Computed values

With r²SCAN+D3(BJ), we obtain for monoclinic TiMoSn2S8 (No. 10) an enthalpy of formation of -0.78 eV/atom. Calculations on triclinic C3H6N8 (No. 2) (at a pressure of 0.5 GPa) with PET-OMAD-S+D3(BJ) (machine-learned potential) yield a volume of 8.0 Å^3/atom. When C3H6N8 (P-1) at ambient pressure is measured, the volume is 8.57 Å³/atom (150 K, diffraction). With HSE06, we obtain for rhombohedral Al6Si5 (No. 167) (under uniaxial strain of +2% in the [0001] direction) a calculated minimum direct band gap of 1.224 eV, a reciprocal of the direction-averaged inverse hole effective mass of 0.346 m₀, an E_strain of 3.777 meV atom⁻¹ and a stress along the uniaxial loading direction (positive for tension) of 3.176 GPa. Calculations on cubic VPt7 (No. 225) with PBEsol+SOC (remark: doubtful) yield a net magnetization of 0.14 μB/atom. With SevenNet-l3i5 (machine-learned potential), we obtain for rhombohedral AuYO2 (No. 166) a bulk modulus of 112 GPa. With SevenNet-l3i5 (machine-learned potential), we obtain for trigonal Li3LaAs2 (No. 164) an enthalpy of formation of -1.03 eV/atom. Calculations on cubic Pd2CuGe (No. 225) with SevenNet-l3i5 (machine-learned potential) yield a minimum optical phonon frequency ω_min at the Γ point (imaginary modes negative) of 103.0 cm⁻¹. With r²SCAN, we obtain for tetragonal CaCuZnGe2 (No. 119) a C33 of 166.5 GPa, a C44 of 49.01 GPa, a Voigt-Reuss-Hill Poisson ratio ν_VRH of 0.241, a longitudinal sound velocity vl (polycrystalline) of 4.981 km s⁻¹, a polycrystalline shear wave velocity of 2.909 km s⁻¹ and a Debye temperature from elastic constants of 366.6 K.